First-principles data

At the r²SCAN+U+rVV10 level, AsBr5Mg2Mn2 (space group Cmmm) shows a maximum local moment m_max of 4.53 μB, a magnetic polarization J of 0.00 T and an energy of the lowest non-ferromagnetic order relative to the ferromagnetic state of -21.2 meV per magnetic atom. According to r2SCAN meta-GGA, cubic LaMn7O12 has a maximum local moment m_max of 3.41 μB, a magnetic polarization J of 1.57 T and an abs((N_↑ − N_↓)/(N_↑ + N_↓)) at E_F of 100 %. Measurements on LaMn7O12 (C2/m) find a net moment of 0.2 μB/atom (a remanent moment, at a low temperature, by magnetisation measurements, on a polycrystal). Measurements on LaMn7O12 (monoclinic quadruple perovskite I2/m, C2/m) find an ordered moment of 3.86 μB (for Mn, 1.5 K, neutron powder diffraction).